First-principles data

rVV10 gives Ge2SSe in Pmn21 a lowest zone-center optical phonon frequency (negative if imaginary) of 31.23 cm-1.
r2SCAN meta-GGA predicts that Fe$_7$Ru in P-6m2, no. 187 has a volume of 10.4 A^3/atom.
DFT (PBE) predicts that CuMo in P4/mmm, no. 123 has a volumetric mass density of 9.521 g cm⁻³, a mean distance to the closest neighbouring atom of 2.593 Å, a length of lattice vector a of 2.593 Å, a cell length c of 4.137 Å and an average distance from the Mo site to its 12 nearest neighbors of 2.707 Å.
Experimentally, CuSe (P63/mmc) has a volume of 19.31 Å³/atom (diffraction). MACE-MPA-0 (machine-learned potential) predicts that CuSe in P4$_2$/mmc, no. 131 has a volume of 21.2 A^3/atom.
PBE+D3(BJ) gives NbO$_2$S$_2$Ta in Cm, no. 8 (+0.8% biaxial strain in the (100) plane) a length of lattice vector a of 11.30 Å, a b-axis lattice constant of 3.191 Å, a cell length c of 5.338 Å, a volumetric mass density of 6.381 g cm⁻³, a mean distance to the closest neighbouring atom of 2.192 Å and a shortest bond length from Ta to its first coordination sphere of 2.035 Å.
DFT (PBEsol) gives AsGaInN in P3m1, no. 156 (+0.5% biaxial strain in the (11-20) plane) a volume of 18.9 A^3/atom.
Experimentally, O3SrTi (I4/mcm) has a volume of 11.84 Å³/atom (diffraction). AM05+U predicts that tetragonal O$_3$SrTi has a volume of 12.0 A^3/atom.
PET-OMat-S+D3(BJ) (machine-learned potential) predicts that CaMg2PBi in P3m1 has a c$_{44}$ of 36.73 GPa.
WC predicts that CaH$_3$Hg in R3c, no. 161 (remark: doubtful: it includes the strain energy of another functional's geometry) has a formation enthalpy of -0.11 eV atom⁻¹.
DFT-LDA gives TiMoN2 in P4/mmm a calculated bandgap of 0.00 eV.
DFT (PBEsol) predicts that Co$_3$MnNi in R3m, no. 160 (at 6 GPa) has a length of lattice vector a of 2.417 Å, a cell length c of 29.74 Å, a volumetric mass density of 9.613 g cm⁻³, a mean distance to the closest neighbouring atom of 2.393 Å, a shortest bond length from Co to its first coordination sphere of 2.376 Å and a longest Co–X distance (X = first-shell neighbor) of 2.456 Å.
DFT-LDA gives Al$_3$AsSb$_2$ in P3m1, no. 156 a m$_e$* of 0.11 m0.
As measured, GeS (Pnma) has a volume of 20.48 Å³/atom (diffraction). rev-vdW-DF2 gives orthorhombic GeS a volume of 20.9 A^3/atom.
PET-OMAD-S (machine-learned potential) predicts that HfZrGe2O8 in P422 has a volume of 10.2 A^3/atom.
Experimentally, Na (P63/mmc) has a volume of 37.81 Å³/atom (5 K, diffraction). r2SCAN meta-GGA predicts that Na in P63/mmc has a volume of 37.2 A^3/atom.
PBEsol+D3(BJ) gives trigonal Se (-0.8% biaxial strain in the (10-10) plane) an E(ε) − E(0) of 0.877 meV per atom and an average in-plane stress (tensile positive) of -0.818 GPa.
Experiment gives O2Zr (Fm-3m) a Young's modulus of 210 GPa (cubic), a C11 of 410 GPa (cubic, single crystal), a C12 of 110 GPa (cubic, single crystal) and a C44 of 60 GPa (cubic, single crystal, Y2O3-stabilised, 4-20 wt% Y2O3). Experiment gives O2Zr (phase not stated) a shear modulus of 95 GPa (ceramic, 298 K, dense, CaO-stabilised). DFT (PBEsol) gives fluorite O$_2$Zr a polycrystalline shear modulus in the Voigt-Reuss-Hill approximation of 128.8 GPa, a Young's modulus (Voigt–Reuss–Hill average) of 334.3 GPa, a c$_{11}$ of 568.9 GPa, a c$_{12}$ of 129.2 GPa and a c$_{44}$ of 88.63 GPa.
PBE+SOC predicts that TiSnO4 in Cmmm has a calculated E$_g$^dir of 1.732 eV.
DFT (PBEsol) predicts that BInP$_2$ in R3m, no. 160 (at 4.5 GPa) has a volume of 16.9 A^3/atom.
When O2V (P42/mnm) is measured, the volume is 9.77 Å³/atom (diffraction). DFT (PBE) gives rutile O$_2$V in P4$_2$/mnm, no. 136 a volume of 9.9 A^3/atom.
PET-OMAD-S (machine-learned potential) predicts that MoSi$_6$W$_2$ in C222, no. 21 (-1.2% biaxial strain in the (100) plane) (remark: without LO-TO splitting) has an ω$_{max}$(Γ) of 427 cm-1.
DFT (PBE) predicts that O$_6$Pb$_2$TiZr in Pmm2, no. 25 (-2.25% biaxial strain in the (001) plane) has an E(ε) − E(0) of 4.090 meV per atom and an average in-plane stress (tensile positive) of -1.841 GPa.
DFT-LDA gives VSnS4 in Cmmm (at 1 GPa) a net magnetization of 0.15 Bohr magnetons per atom.
HSE06@PBE gives SnGeSSe in P21/m (-1% biaxial strain in the (001) plane) a calculated E$_g$^dir of 1.227 eV.
DFT (PBEsol) gives a 2D sheet of Nb$_2$S$_8$TaV a net magnetization of 0.11 Bohr magnetons per atom.
DFT (PBE) predicts that BiKO$_6$Zr$_2$ in Pmm2, no. 25 (at 2.5 GPa) has a length of lattice vector a of 4.117 Å, a b-axis lattice constant of 8.369 Å, a cell length c of 4.216 Å, a volumetric mass density of 6.019 g cm⁻³, a mean distance to the closest neighbouring atom of 2.150 Å and a shortest bond length from O to its first coordination sphere of 1.985 Å.
PET-MAD-S 1.6 (machine-learned potential) gives Al$_5$InN$_6$ in P4/mmm, no. 123 a compression modulus of 241 GPa.
DFT (PBEsol) predicts that Au$_4$ClI$_3$ in Cm, no. 8 (at 0.5 GPa) has a volume of 31.0 A^3/atom.
DFT (PBEsol) gives CrHfN$_2$ in P4/mmm, no. 123 a near-Fermi-level density of states (DOS, window half-width ≈ 0.2 eV) of 0.352 states/eV per atom, an average electron speed at the Fermi level of 5.726 10⁵ m/s, a spin polarisation of the electronic states near the Fermi level of 25.73 % and a largest local magnetic moment (spin contribution) of 2.468 Bohr magnetons.
DFT (PBE) predicts that HfLi$_2$O$_6$W in C2, no. 5 (+1.6% uniaxial strain along [001]) (remark: doubtful) has a hole eff. mass (directional harmonic avg.) of 2.432 m0.
DFT-LDA gives CdSeTeZn in Pmm2, no. 25 (+2% biaxial strain in the (001) plane, other dimensions held) a calculated bandgap of 0.44 eV.
HSE06@PBE gives a sheet of WSSe (-1.2% biaxial strain in its plane) a calculated bandgap of 2.25 eV.